B₂CoMn (Pmc2₁), at 6 GPa
functional: DFT (r2SCAN)
atomic volume: 8 Å^3/atom

HfTa3N4 (C2/m)
functional: vdW-DF-cx
atomic volume: 11 Å^3/atom

Ag₂ClI₅Na₄ (C2/m)
functional: DFT (r2SCAN)
atomic volume: 30 Å^3/atom

Hf5C3P2 (R-3m)
functional: SOGGA
atomic volume: 14 Å^3/atom

CdF₆Ni (R3̄), -2% uniaxial strain along [0001]
functional: PET-OMat-S (machine-learned potential)
atomic volume: 13 Å^3/atom

Co₄FeSi (C2/m)
functional: MACE-MPA-0 (machine-learned potential)
atomic volume: 11 Å^3/atom

As₇In₈Sb (P4̄m2), +1.2% biaxial strain in the (001) plane
functional: DFT (r2SCAN)
atomic volume: 30 Å^3/atom

tetragonal F₂Mg, +3% biaxial strain in the (110) plane
functional: DFT (r2SCAN)
atomic volume: 11 Å^3/atom
lab value: unstrained F2Mg (P42/mnm): volume = 10.87 Å³/atom (diffraction)

CuGaSr (P6₃/mmc)
functional: DFT-PBEsol
atomic volume: 23 Å^3/atom

GeMg₂O₄Zn (C2/m)
functional: DFT (LDA)
atomic volume: 10 Å^3/atom

PtSSe₃Sn (Pm)
functional: r2SCAN+D3(BJ)
atomic volume: 23 Å^3/atom

Ga₂STe (P3̄m1)
functional: r2SCAN+D3(BJ)
atomic volume: 26 Å^3/atom

Al₄AsSb₃ (Amm2)
functional: hybrid DFT (HSE06)
atomic volume: 28 Å^3/atom

SSe₃Zn₄ (Amm2), -0.5% uniaxial strain along [010]
functional: DFT-PBEsol
atomic volume: 22 Å^3/atom

BrC₇F₄N (Pna2₁)
functional: HSE06+D3
atomic volume: 15 Å^3/atom
lab value: volume = 14.34 Å³/atom (180 K, diffraction)

B₄CoFe₄Pd₃ (Amm2)
functional: DFT-PBEsol
atomic volume: 10 Å^3/atom

AgCu3Au3In (P-6m2)
functional: MACE-MPA-0 (machine-learned potential)
atomic volume: 16 Å^3/atom

CoPd3Ni4 (P4/mmm)
functional: DFT (r2SCAN)
atomic volume: 12 Å^3/atom

Cr₅MgS₈ (F4̄3m)
functional: DFT-PBEsol
atomic volume: 18 Å^3/atom

AsBa₂Pd₆Si (R3̄m)
functional: PET-OMat-S (machine-learned potential)
atomic volume: 22 Å^3/atom

Mo₂S₄Te₂Ti (P3m1)
functional: rev-vdW-DF2
atomic volume: 21 Å^3/atom

Ga₂S₂Se₃ (Cm)
functional: hybrid DFT (HSE06)
atomic volume: 24 Å^3/atom

Y3Li4Ge4 (Immm)
functional: DFT (r2SCAN)
atomic volume: 19 Å^3/atom

Ag2O3 (Fdd2), -2% biaxial strain in the (100) plane
functional: DFT (r2SCAN)
atomic volume: 12 Å^3/atom
lab value: unstrained Ag2O3 (Fdd2): volume = 12.36 Å³/atom (diffraction)